DFT results

tetragonal Sn2AlSc5Na2O2 [I4/mmm] by r2SCAN meta-GGA → V/N 20.8 Å³/atom
Na2Si2O5 [P2/c] by r2SCAN meta-GGA → V/N 14.1 Å³/atom; vs experimental value: Na2Si2O5 (P21/c): volume 13.09 Å³/atom (diffraction)
Ni3In6Te [Fmm2] by r2SCAN meta-GGA → V/N 19.8 Å³/atom
monoclinic Ag4TeO8S [Cc] by r2SCAN meta-GGA → V/N 13.7 Å³/atom
Zn3Ca3Te2O12 garnet by r²SCAN+rVV10 → V/N 12.3 Å³/atom; vs experimental value: volume 12.60 Å³/atom (diffraction)
monoclinic MgLaSrSbO6 [P21] by HSE06 hybrid DFT → V/N 12.6 Å³/atom
hexagonal praseodymium silicide (Pr5Si4) [P6/mmm] by r2SCAN meta-GGA → V/N 26.1 Å³/atom; vs experimental value: Pr5Si4 (P41212): volume 25.97 Å³/atom (diffraction)
NaMgSbO4 [Pbcn] by r2SCAN meta-GGA → V/N 11.8 Å³/atom
orthorhombic MgCu2SiTe4 [Pmn21] by r²SCAN+rVV10 → V/N 27.4 Å³/atom
ScOs4Si2 [P42/mnm] by r2SCAN meta-GGA → V/N 15.1 Å³/atom
trigonal TaRbTeO6 [P-31c] by r2SCAN meta-GGA → V/N 17.0 Å³/atom
tsumoite (BiTe) by r²SCAN+rVV10 → V/N 34.9 Å³/atom; vs experimental value: volume 33.94 Å³/atom (diffraction)